Within r²SCANh, LiBaAgTe2 in I-4m2 is found to have a calculated smallest valence-to-conduction band separation at the same k-point of 1.67 eV, a calculated Eg (with SOC) of 1.51 eV, a volumetric mass density of 5.77 g/cm^3 and a signed distance to the hull of all other phases (positive above) of 31 meV per atom.
BaPdSe in Cmcm was studied in HSE06, where its calculated smallest valence-to-conduction band separation at the same k-point equals 0.89 eV and its calculated Eg (with SOC) equals 0.87 eV.
Within HSE06, ThCdAs2 in P3m1 is found to have a calculated smallest valence-to-conduction band separation at the same k-point of 1.79 eV.
calcite-type MgCO3 was studied in HSE06, where its calculated smallest valence-to-conduction band separation at the same k-point equals 7.69 eV.
BiWSbO6 in C2 was studied in HSE06, where its calculated smallest valence-to-conduction band separation at the same k-point equals 3.37 eV and its calculated Eg (with SOC) equals 2.95 eV.
Zn8In3Ga5O20 in P63/mmc was studied in r²SCAN, where its calculated smallest valence-to-conduction band separation at the same k-point equals 1.81 eV.
SrSi4O9 in Pbcm was studied in HSE06, where its calculated smallest valence-to-conduction band separation at the same k-point equals 6.63 eV.
WP12O24 in C2/m was studied in HSE06, where its calculated smallest valence-to-conduction band separation at the same k-point equals 4.31 eV and its calculated Eg (with SOC) equals 4.19 eV.
Within HSE06, Sr3GaN3 in P2_1/c is found to have a calculated smallest valence-to-conduction band separation at the same k-point of 2.85 eV and a calculated Eg (with SOC) of 2.75 eV.
RbSiF5 in R3m was studied in r²SCAN+rVV10, where its calculated smallest valence-to-conduction band separation at the same k-point equals 6.49 eV.
Within HSE06, Gd8Lu4Al17Si3O45N3 in P1 is found to have a calculated smallest valence-to-conduction band separation at the same k-point of 4.89 eV and a calculated Eg (with SOC) of 4.88 eV.
Within HSE06, Bi2O3 in Pa-3 is found to have a calculated smallest valence-to-conduction band separation at the same k-point of 3.79 eV and a calculated Eg (with SOC) of 3.41 eV. As measured, Bi2O3 (β, tetragonal, P-421c) has a band gap of 2.58 eV. As measured, Bi2O3 (δ) has a band gap of 2.75 eV (indirect).
CuInTe2 in P2_12_12_1 was studied in HSE06, where its calculated smallest valence-to-conduction band separation at the same k-point equals 1.11 eV. When CuInTe2 (I-42d) is measured, the band gap is 1.0 eV.
MnFeAl3Si in Amm2 was studied in HSE06, where its calculated smallest valence-to-conduction band separation at the same k-point equals 0.21 eV.
Within HSE06, Y2GeWO8 in I-4m2 is found to have a calculated smallest valence-to-conduction band separation at the same k-point of 4.29 eV.
Within HSE06, NaGaSe2 in I-42d is found to have a calculated smallest valence-to-conduction band separation at the same k-point of 2.81 eV.
Within HSE06, In2GeS2 in P-3m1 is found to have a calculated smallest valence-to-conduction band separation at the same k-point of 1.02 eV and a calculated Eg (with SOC) of 0.91 eV.
Na3BiO4 in P2/c was studied in HSE06, where its calculated smallest valence-to-conduction band separation at the same k-point equals 2.73 eV and its calculated Eg (with SOC) equals 2.61 eV. In the lab, it shows a band gap of 2.61 eV (monoclinic, powder).
Ca3Nb4O12F2 in C2/c was studied in HSE06, where its calculated smallest valence-to-conduction band separation at the same k-point equals 5.37 eV and its calculated Eg (with SOC) equals 5.31 eV.
Within HSE06, Na3SeF in P4/mbm is found to have a calculated smallest valence-to-conduction band separation at the same k-point of 3.29 eV and a calculated Eg (with SOC) of 3.28 eV.
SrP3 in C2/m was studied in HSE06, where its calculated smallest valence-to-conduction band separation at the same k-point equals 0.32 eV and its calculated Eg (with SOC) equals 0.32 eV.
Within HSE06, Ga(NO2)3 in R-3c is found to have a calculated smallest valence-to-conduction band separation at the same k-point of 4.66 eV.
Within HSE06, MoO2Cl2 in Cmc21 is found to have a calculated smallest valence-to-conduction band separation at the same k-point of 3.31 eV and a calculated Eg (with SOC) of 3.30 eV.
Within HSE06, Cs4NaSnWO3F9 in P2_1/m is found to have a calculated smallest valence-to-conduction band separation at the same k-point of 5.31 eV and a calculated Eg (with SOC) of 5.31 eV.